Calculated properties

With PBEsol+DMFT, we obtain for ScNb2Mo (Immm) a computed energy band gap of 0.0 eV.
Calculations on TaCu3 (Pm-3m, no. 221) with SevenNet-l3i5 (machine-learned potential) yield an arithmetic mean of the Voigt and Reuss shear moduli of 43.36 GPa, an E_Hill of 118.9 GPa, an elastic tensor component C11 of 192.3 GPa, an elastic tensor component C12 of 135.1 GPa, an elastic tensor component C44 of 57.30 GPa and a Poisson's ratio (Voigt–Reuss–Hill average) of 0.371.
Calculations on Ru2NiAl3 (Cmmm) with DFT-LDA yield an E_f of -0.7 eV atom⁻¹.
Calculations on ZnAs (Pbca) with HSE06 hybrid DFT yield a computed energy band gap of 1.0 eV. Measurements on ZnAs (Pbca) find a band gap of 0.9 eV (diffuse reflectance).
Calculations on SnSeTe (P-3m1, no. 164) (under biaxial strain of +1.5% in the (0001) plane) with rVV10 yield a total energy per atom referenced to zero strain of 1.494 meV per atom and a mean in-plane stress (negative in compression) of 0.571 GPa.
With DFT-LDA, we obtain for K2Al2Se3S (P1) (remark: doubtful: it includes the strain energy of another functional's geometry) an energy of mixing ΔE_mix (reference states: KAlS2 and KAlSe2, both in space group C2) of 4.238 meV per atom.
Calculations on ZrSi (Fm-3m) with GGA-PBEsol yield a cell volume per atom of 19 Å³/atom. As measured, ZrSi (Cmcm) has a volume of 17.49 Å³/atom (diffraction).
With optB88-vdW, we obtain for ScGaSe2O6F2 (Pm, no. 6) (remark: doubtful: it includes the strain energy of another functional's geometry) an E_f of -2.0 eV atom⁻¹.
With optB88-vdW, we obtain for CuC2N3 (Cmcm, no. 63) an arithmetic mean of the Voigt and Reuss shear moduli of 4.59 GPa, an E_Hill of 12.84 GPa and a Poisson's ratio (Voigt–Reuss–Hill average) of 0.397.
With HSE06 hybrid DFT, we obtain for TiIrCoAl (F-43m, no. 216) (under an applied pressure of 8 GPa) (remark: without LO-TO splitting) a highest-frequency Γ mode without LO–TO splitting of 345 cm-1.
Calculations on YScC (P2/m, no. 10) with SCAN yield a DOS near EF (about ±0.4 eV) of 0.691 states/eV per atom.
With N12, we obtain for SrAg2Zn (R-3m, no. 166) an E_f of -0.1 eV atom⁻¹.
With HSEsol, we obtain for Lu3FeSb (Pm-3m, no. 221) a computed energy band gap of 0.0 eV.
Calculations on K2TlBiI4Br2 (P1, no. 1) with MACE-MPA-0+D3(BJ) (machine-learned potential) yield a lowest optical-branch frequency at the BZ center (negative for an imaginary mode) of 25.91 cm-1.
With PET-OMat-S (machine-learned potential), we obtain for BaLa (P-3m1, no. 164) an arithmetic mean of the Voigt and Reuss shear moduli of 6.28 GPa, an E_Hill of 16.51 GPa, an elastic tensor component C11 of 24.80 GPa, an elastic tensor component C12 of 12.96 GPa, an elastic tensor component C13 of 6.84 GPa and an elastic tensor component C33 of 30.92 GPa.
Calculations on SrCoRuGe2 (I-4m2, no. 119) with HSE06 hybrid DFT yield an elastic tensor component C33 of 93.44 GPa, an elastic tensor component C44 of 58.61 GPa, a Poisson's ratio (Voigt–Reuss–Hill average) of 0.189, a polycrystalline P-wave velocity of 4.790 km/s, a vt (polycrystal) of 2.967 km/s and a Debye temperature from elastic constants of 369.3 K.